Computed values

Formula; Symmetry; Method; Remark; Result; expt.
ScLa3O6; #148; DFT (r2SCAN); -; "lattice thermal conductivity along a at 300 K by the Boltzmann equation in r2SCAN 5.57 W/(m K); lattice thermal conductivity along b at 300 K by the Boltzmann equation in r2SCAN 5.57 W/(m K); lattice thermal conductivity along c at 300 K by the Boltzmann equation in r2SCAN 4.91 W/(m K); free path beyond which half of the heat is carried at 300 K by the Boltzmann equation in r2SCAN 67.5 nm; mean lattice thermal conductivity with one isotope of each element at 300 K by the Boltzmann equation in r2SCAN 5.35 W/(m K); share of the heat-carrying phonons' scattering that is by four-phonon collisions at 300 K by the Boltzmann equation in r2SCAN 2.8 %"; -
In3GaO6; R-3; DFT (r2SCAN); -; "lattice thermal conductivity along a at 300 K by the Boltzmann equation in r2SCAN 12.45 W/(m K); lattice thermal conductivity along b at 300 K by the Boltzmann equation in r2SCAN 12.45 W/(m K); lattice thermal conductivity along c at 300 K by the Boltzmann equation in r2SCAN 10.47 W/(m K); free path beyond which half of the heat is carried at 300 K by the Boltzmann equation in r2SCAN 111.3 nm; mean lattice thermal conductivity with one isotope of each element at 300 K by the Boltzmann equation in r2SCAN 11.81 W/(m K); share of the heat-carrying phonons' scattering that is by four-phonon collisions at 300 K by the Boltzmann equation in r2SCAN 3.2 %"; -
MgAg2SiTe4; #121; r²SCAN+rVV10; -; "lattice thermal conductivity along a at 300 K by the Boltzmann equation in r2SCAN 1.09 W/(m K); lattice thermal conductivity along b at 300 K by the Boltzmann equation in r2SCAN 1.09 W/(m K); lattice thermal conductivity along c at 300 K by the Boltzmann equation in r2SCAN 0.72 W/(m K); free path beyond which half of the heat is carried at 300 K by the Boltzmann equation in r2SCAN 11.4 nm; mean lattice thermal conductivity with one isotope of each element at 300 K by the Boltzmann equation in r2SCAN 0.98 W/(m K); share of the heat-carrying phonons' scattering that is by four-phonon collisions at 300 K by the Boltzmann equation in r2SCAN 28.6 %"; -
SnPtO4; #109; DFT (r2SCAN); -; "lattice thermal conductivity along a at 300 K by the Boltzmann equation in r2SCAN 16.86 W/(m K); lattice thermal conductivity along b at 300 K by the Boltzmann equation in r2SCAN 16.86 W/(m K); lattice thermal conductivity along c at 300 K by the Boltzmann equation in r2SCAN 24.90 W/(m K); free path beyond which half of the heat is carried at 300 K by the Boltzmann equation in r2SCAN 60.7 nm; mean lattice thermal conductivity with one isotope of each element at 300 K by the Boltzmann equation in r2SCAN 19.86 W/(m K); share of the heat-carrying phonons' scattering that is by four-phonon collisions at 300 K by the Boltzmann equation in r2SCAN 15.5 %"; -
BiIn2As; #122; r²SCAN+rVV10; without scattering by electrons; "lattice thermal conductivity along a at 300 K by the Boltzmann equation in r2SCAN 4.72 W/(m K); lattice thermal conductivity along b at 300 K by the Boltzmann equation in r2SCAN 4.72 W/(m K); lattice thermal conductivity along c at 300 K by the Boltzmann equation in r2SCAN 4.71 W/(m K); mean lattice thermal conductivity with one isotope of each element at 300 K by the Boltzmann equation in r2SCAN 4.72 W/(m K); lattice thermal conductivity in its best direction at 300 K by the Boltzmann equation in r2SCAN 4.72 W/(m K)"; -
SnPb4Te5; #166; r²SCAN+rVV10; -; "lattice thermal conductivity along a at 300 K by the Boltzmann equation in r2SCAN 1.14 W/(m K); lattice thermal conductivity along b at 300 K by the Boltzmann equation in r2SCAN 1.14 W/(m K); lattice thermal conductivity along c at 300 K by the Boltzmann equation in r2SCAN 1.13 W/(m K); free path beyond which half of the heat is carried at 300 K by the Boltzmann equation in r2SCAN 3.9 nm; mean lattice thermal conductivity with one isotope of each element at 300 K by the Boltzmann equation in r2SCAN 1.14 W/(m K); share of the heat-carrying phonons' scattering that is by four-phonon collisions at 300 K by the Boltzmann equation in r2SCAN 17.0 %"; Pb0.8Sn0.2Te (alloy, Fm-3m): thermal conductivity 0.92 W/(m K) (295 K, less the electrons' part)
SnLi2Se3; #9; r²SCAN+rVV10; -; "lattice thermal conductivity along a at 300 K by the Boltzmann equation in r2SCAN 2.70 W/(m K); lattice thermal conductivity along b at 300 K by the Boltzmann equation in r2SCAN 2.55 W/(m K); lattice thermal conductivity along c at 300 K by the Boltzmann equation in r2SCAN 3.72 W/(m K); free path beyond which half of the heat is carried at 300 K by the Boltzmann equation in r2SCAN 53.4 nm; mean lattice thermal conductivity with one isotope of each element at 300 K by the Boltzmann equation in r2SCAN 2.94 W/(m K); share of the heat-carrying phonons' scattering that is by four-phonon collisions at 300 K by the Boltzmann equation in r2SCAN 16.2 %"; -
CoP2; P21/c; DFT (r2SCAN); -; "lattice thermal conductivity along a at 300 K by the Boltzmann equation in r2SCAN 53.68 W/(m K); lattice thermal conductivity along b at 300 K by the Boltzmann equation in r2SCAN 64.69 W/(m K); lattice thermal conductivity along c at 300 K by the Boltzmann equation in r2SCAN 59.49 W/(m K); free path beyond which half of the heat is carried at 300 K by the Boltzmann equation in r2SCAN 78.2 nm; mean lattice thermal conductivity with one isotope of each element at 300 K by the Boltzmann equation in r2SCAN 57.23 W/(m K); share of the heat-carrying phonons' scattering that is by four-phonon collisions at 300 K by the Boltzmann equation in r2SCAN 4.0 %"; -